crystal; space group; case; functional; remark; average volume per atom [Å3/atom]; measured
Pd4Cu3Sn2; C2/m, no. 12; -1% (100) biaxial strain; DFT (r2SCAN); -; 14.8; -
MgMnPd6; I4mm, no. 107; -; DFT (PBEsol); -; 14.6; -
La2NOCl; P3m1, no. 156; -; SG4; -; 20.3; -
Bi2Se2Te; R3m, no. 160; +1% (0001) biaxial strain; GFN1-xTB (tight binding); -; 27.2; unstrained Bi2Se2Te (R-3m): volume 29.43 Å³/atom (diffraction)
CoFe3; R-3m, no. 166; -; MEAM (force field); -; 11.6; -
Mn2P2O7; P21/c, no. 14; -; DFT (r2SCAN); -; 11.3; Mn2P2O7 (C2/m): volume 11.45 Å³/atom (diffraction)
C5H4N2Se2; P21/m, no. 11; +2% (010) biaxial strain; vdW-DF3-opt2; -; 11.9; -
HfPd4Sn3; R-3m, no. 166; -; DFT (PBEsol); -; 18.1; -
Ti5Ni3Pd3Al; Imm2, no. 44; P = 6 GPa; DFT (r2SCAN); -; 13.8; -
CrRhF6; P-31c, no. 163; -; DFT (PBEsol); -; 11.2; -
LaOBr; P4/nmm, no. 129; -; rev-vdW-DF2; -; 21.2; volume 21.07 Å³/atom (diffraction)
Mn3Sn; Pm-3n; -; DFT (r2SCAN); not the ground state; 16.9; Mn3Sn (P63/mmc): volume 15.77 Å³/atom (diffraction)
Ge5Si2; R3m, no. 160; P = 1.5 GPa; GFN1-xTB (tight binding); -; 23.2; -
CS2; Cmce, no. 64; -; HSE06+D3; -; 29.5; -
Bi3SbS3; P21/m, no. 11; -2% (100) biaxial strain; PET-MAD-S 1.6 (machine-learned potential); -; 30.0; -
GaIn3N2Sb2; Pm; -1.2% uniaxial strain along [001]; DFT (r2SCAN); -; 21.1; -
C2HI5; Pnma; at 1.5 GPa; r2SCAN+rVV10+SOC; -; 28.4; -
C6FI2N3O6; C2, no. 5; P = 1 GPa; r2SCAN+D4; -; 14.9; -
La2Cu2CSi2; C2/m, no. 12; -; DFT (r2SCAN); -; 18.1; -
Nb5CrC3N3; P3m1, no. 156; -; DFT (r2SCAN); -; 10.7; -
Ti2Nb3Ru5; P4/mmm, no. 123; -; PET-MAD-S 1.6 (machine-learned potential); -; 15.5; -
C14H4Br10; P-1, no. 2; -; r2SCAN+D3(BJ); -; 17.3; volume 17.65 Å³/atom (273 K, diffraction)
MgIn2SiN4; I-42m, no. 121; +1.6% (001) biaxial strain; DFT (PBEsol); -; 13.0; -
Pt4Te; P-421c, no. 114; -; MS-PBEl; -; 17.0; -
AgAlS2; R3m, no. 160; -; DFT (r2SCAN); -; 18.4; AgAlS2 (P3m1): volume 18.14 Å³/atom (diffraction)
Ti2BAs; Cmcm, no. 63; -; DFT (r2SCAN); -; 14.3; -
Cs2NbBr4I2; I4/mmm; -; DFT (PBEsol); -; 36.1; -
CaLaGdCu6; P6/mmm, no. 191; -; PET-OMat-S (machine-learned potential); -; 19.8; -
NbMo2C2; R-3m; -; hybrid DFT (HSE06); -; 11.8; -
Fe5B2Si; I4/mcm, no. 140; -; DFT (r2SCAN); -; 9.9; -
LuHfIn; P4/nmm, no. 129; -; DFT (r2SCAN); -; 25.0; -
Cr2OSBr2; Pmmn, no. 59; P = 1 GPa; r2SCAN+rVV10; -; 19.5; -